First-principles data

LDA+U gives Sr2Co2O5 (P4/mmm) (spins ferromagnetic) a density of states within about 0.2 eV of the Fermi level of 0.412 states/eV per atom, a spin polarisation near the Fermi level of -86.58 % and a largest spin moment on one atom of 2.762 μB. Experimentally, SrCoO2.5 (Ima2) has an ordered moment of 3.12 μB (for Co, give or take 0.13, the larger of two, on the octahedral site, at 10 K, by neutron diffraction, on a powder).